Simulation summary

cubic Li3Bi (space group Fm-3m) / r²SCAN+D3(BJ) / shear modulus (Hill average) 26.12 GPa / Young's modulus (Hill average) 61.49 GPa / elastic constant C11 45.48 GPa / elastic constant C12 24.86 GPa / elastic constant C44 47.74 GPa
HfSiC$_2$ (space group P3m1, trigonal) / GGA-PBEsol / density 7.391 g/cm³ / mean distance to the nearest neighbour 1.973 Å / lattice constant a 3.288 Å / lattice constant c 16.60 Å / mean distance from the Hf site to its 4 nearest neighbours 2.116 Å
ordered W$_{0.2}$Mo$_{0.8}$S$_2$ (space group Cm, monoclinic), biaxially strained by +2% in the (100) plane / PBE+D3(BJ) / volume 17.7 Å³/atom
Na$_3$SbO$_4$ (space group I-43m, cubic) / revPBE / mean electron mass 0.41 m_e
antifluorite K$_2$Te, pressure: 3 GPa / PET-OMAD-S (machine-learned potential) / volume 37.8 Å³/atom; vs measured: K2Te (Fm-3m) at ambient pressure: volume = 45.15 Å³/atom (diffraction)
TiPbPBr, two-dimensional structure / GGA-PBEsol / work function 4.03 eV
InYTeSe (space group Ima2, orthorhombic) / GGA-PBEsol / energy of formation -0.93 eV/atom
w-AlN / GGA-PBEsol / lattice constant a 3.114 Å / lattice constant c 4.984 Å / density 3.253 g/cm³ / mean distance to the nearest neighbour 1.891 Å / shortest distance from N to its first shell of neighbours 1.891 Å / longest distance from N to its first shell of neighbours 1.904 Å; vs measured: a = 3.112 Å (wurtzite, 300 K), density = 3.3 g/cm³ (ceramic, 99% purity)
CuCl$_2$ (space group P4/mmm, tetragonal) / r²SCAN+D4 (remark: doubtful: it includes the strain energy of another functional's geometry) / energy of formation -0.45 eV/atom; vs measured: CuCl2 (C2/m): formation enthalpy = -220 kJ/mol (298 K)
VZrS$_2$Se$_2$ (space group P3m1, trigonal), using the HfZrS$_2$Se$_2$ cell parameters / r²SCAN / net moment 0.17 μB/atom
ordered GaP$_{0.75}$As$_{0.25}$ (space group R-3m, rhombohedral), using the In$_4$P$_3$As cell parameters / GGA-PBEsol / density of states within about 0.2 eV of the Fermi level 0.503 states/eV per atom
ordered BaZr$_{0.5}$Ti$_{0.5}$O$_3$ (space group Fm-3m, cubic), pressure: 5 GPa / GGA-PBE / calculated band gap 2.41 eV; vs measured: BaZr0.5Ti0.5O3 (alloy, Pm-3m) at ambient pressure: band gap = 3.3 eV (diffuse reflectance)
Ca$_4$ZnO$_5$ (space group R-3m, rhombohedral) / GGA-PBEsol / volume 12.7 Å³/atom
In$_3$AlGa$_2$P$_6$ (space group P31m, trigonal), biaxially strained by +2% in the (0001) plane / PET-OMat-S (machine-learned potential) / energy relative to the unstrained cell 8.445 meV/atom / mean in-plane stress, positive in tension 2.770 GPa
Gd$_2$Cr$_3$Mn$_9$As$_7$ (space group P-6, hexagonal) / PBE+U / net moment 0.55 μB/atom
CdSeMoO$_6$, two-dimensional structure, biaxially strained in plane by +1.5% / HSE06@PBE / electron affinity 4.64 eV
gray selenium (Se), biaxially strained by +1% in the (0001) plane / LDA / calculated band gap 0.30 eV; vs measured: unstrained Se (P3121): band gap = 1.8 eV (298 K)
HfZr3N4 (space group P4/mmm), -2.4% biaxial strain in the (001) plane / PET-MAD-S 1.6 (machine-learned potential) / volume 11.6 Å³/atom
ordered Ge$_{0.5}$Si$_{0.5}$C (space group P-6m2, hexagonal), [0001] axis strained by +1%, remaining dimensions unchanged / vdW-DF-cx / mean electron mass 0.40 m_e
GaSbSe$_2$Te, two-dimensional structure / PET-MAD-S 1.6 (machine-learned potential) (remark: without LO-TO splitting) / top optical phonon 219 cm-1
ordered Si$_{0.5}$Ge$_{0.5}$ (space group I-4m2, tetragonal), biaxially strained by -0.8% in the (001) plane / GGA-PBEsol / hole mass (harmonic mean over directions) 0.146 m_e / energy relative to the unstrained cell 1.375 meV/atom / mean in-plane stress, positive in tension -1.242 GPa
Fe$_3$Li$_3$Se$_4$ (space group Cm, monoclinic), using the Fe$_3$Cu$_3$Se$_4$ cell parameters / GGA-PBEsol / net moment 0.83 μB/atom
YSc$_2$Al$_2$N$_5$ (space group R3m, rhombohedral) / r²SCAN (remark: doubtful: it includes the strain energy of another functional's geometry) / energy of formation -1.71 eV/atom
MnFeGa$_2$F$_{10}$ (space group C2/m, monoclinic), biaxially strained by -1.5% in the (001) plane / MACE-MPA-0 (machine-learned potential) / energy relative to the unstrained cell 2.455 meV/atom / mean in-plane stress, positive in tension -1.996 GPa
AgCuCl2 (space group P3m1) / GFN1-xTB (tight binding) (remark: doubtful) / hole mass (harmonic mean over directions) 3.674 m_e
WNbCSi (space group R3m, rhombohedral), +3.6% (0001) biaxial strain, out-of-plane dimension fixed / MACE-MPA-0 (machine-learned potential) / energy relative to the unstrained cell 36.10 meV/atom / mean in-plane stress, positive in tension 10.85 GPa
ferroelectric LiNbO3 (space group R3c), -1.5% biaxial strain in the (10-10) plane / HSE06@PBE / calculated band gap 5.43 eV; vs measured: unstrained LiNbO3 (R3c): optical gap = 3.78 eV
YTaO4 (space group P-4m2), at 4 GPa / PBE0@PBE / calculated smallest direct gap 5.473 eV; vs measured: YTaO4 (C2/c) at ambient pressure: band gap = 5.0 eV (transmittance)
La2PdTi3O10 (space group I-4m2) / SevenNet-0 (machine-learned potential) / bulk modulus 109 GPa
TiWO$_5$ (space group Amm2, orthorhombic) / MACE-MPA-0 (machine-learned potential) / volume 13.6 Å³/atom
KNi$_2$Se$_2$ (space group I4/mmm, tetragonal), +2.4% (001) biaxial strain, out-of-plane dimension fixed / LDA / density of states within about 0.2 eV of the Fermi level 1.098 states/eV per atom
ordered Cd$_{0.5}$Hg$_{0.5}$S$_{0.5}$Te$_{0.5}$ (space group R3m, rhombohedral), pressure: 0.5 GPa / Stillinger-Weber (force field) (remark: without LO-TO splitting) / top optical phonon 332 cm-1